DFT results

With CHGNet 0.3.0 (machine-learned potential), we obtain for AgAlGeO4 [I-4] an atomic volume of 14.9 Å³/atom. Calculations on ordered SnPbS0.5Se1.5 [P3m1] with r2SCAN yield an atomic volume of 34.6 Å³/atom. With MACE-MPA-0 (machine-learned potential), we obtain for V2MoO8 [P1] (P1 order) an atomic volume of 13.9 Å³/atom. Experimentally, V2MoO8 (Cmm2) has a volume of 13.18 Å³/atom (diffraction). Calculations on W5Sn [Cmmm] with PET-MAD-S 1.6 (machine-learned potential) yield an atomic volume of 16.5 Å³/atom. Calculations on C4H6Cl10Si4 [P-1] with HSE06+D3 yield an atomic volume of 19.9 Å³/atom. When C4H6Cl10Si4 (P-1) is measured, the volume is 18.94 Å³/atom (293 K, diffraction). Calculations on Ba2SrIn2As4 [C2/m] (+2.4% biaxial strain in the (001) plane) with PET-OMat-S (machine-learned potential) yield an atomic volume of 32.0 Å³/atom. Calculations on SiBr3 (hexabromodisilane) [R-3] with PET-OMat-S+D3(BJ) (machine-learned potential) yield an atomic volume of 34.1 Å³/atom. When SiBr3 (C2/m) is measured, the volume is 33.76 Å³/atom (173 K, diffraction). With r2SCAN+rVV10, we obtain for ordered Zr1.5Ti1.5Ir [R32] an atomic volume of 17.6 Å³/atom. With PBEsol, we obtain for CuMoO4 (copper molybdate) [Cmcm] (+1.6% uniaxial strain along [100]) an atomic volume of 12.7 Å³/atom. As measured, unstrained CuMoO4 (P-1) has a volume of 11.13 Å³/atom (diffraction). Calculations on ZrTe3 (zirconium tritelluride) [P4/nmm] with r2SCAN yield an atomic volume of 29.6 Å³/atom. Experimentally, ZrTe3 (P21/m) has a volume of 28.95 Å³/atom (293 K, diffraction). With PET-OMat-S (machine-learned potential), we obtain for LiCoC4O4 [P-43m] (at 4 GPa) an atomic volume of 16.0 Å³/atom. Calculations on PbZn6Te7 [R3m] with r2SCAN yield an atomic volume of 30.7 Å³/atom. Calculations on L12 FePt3 [Pm-3m] (+0.8% uniaxial strain along [111]) with PBEsol (remark: not the ground state) yield an atomic volume of 14.4 Å³/atom. As measured, unstrained FePt3 (Pm-3m) has a volume of 14.42 Å³/atom (diffraction). Calculations on MnW3Co8 [P-4m2] with SevenNet-l3i5 (machine-learned potential) yield an atomic volume of 11.8 Å³/atom. With PBEsol, we obtain for Ta6PdGa [Pm-3] an atomic volume of 16.9 Å³/atom. With MEAM (force field), we obtain for fcc iridium [Fm-3m] (+3% biaxial strain in the (110) plane) an atomic volume of 14.8 Å³/atom. When unstrained Ir (Fm-3m) is measured, the volume is 14.15 Å³/atom (diffraction). Calculations on rock-salt rubidium fluoride [Fm-3m] (-1% uniaxial strain along [001]) with PET-OMAD-S+D3(BJ) (machine-learned potential) yield an atomic volume of 21.0 Å³/atom. When unstrained RbF (Fm-3m) is measured, the volume is 22.43 Å³/atom (diffraction). Calculations on Cr3Ir [Pm-3n] (at 15 GPa) with rMS-RPBEl yield an atomic volume of 11.6 Å³/atom. In the lab, Cr3Ir (Pm-3n) at ambient pressure shows a volume of 12.85 Å³/atom (diffraction). With rVV10, we obtain for C10H6Se2 [P-1] (at 0.5 GPa) an atomic volume of 11.3 Å³/atom. Experiment gives C10H6Se2 (P-1) at ambient pressure a volume of 12.25 Å³/atom (298 K, diffraction). Calculations on V3Al [Cmcm] with r2SCAN+rVV10 yield an atomic volume of 13.6 Å³/atom. Calculations on Ba6AlSnSb [P-6] with PET-OMat-S (machine-learned potential) yield an atomic volume of 44.4 Å³/atom. Calculations on Cs2TaBr4I2 [I4/mmm] with SevenNet-l3i5 (machine-learned potential) yield an atomic volume of 41.3 Å³/atom. Calculations on LaTaO4 [P-4m2] with r2SCAN yield an atomic volume of 12.5 Å³/atom. As measured, LaTaO4 (Cmc21) has a volume of 13.63 Å³/atom (diffraction). With HSE06, we obtain for BaHTeI [P63mc] an atomic volume of 38.8 Å³/atom.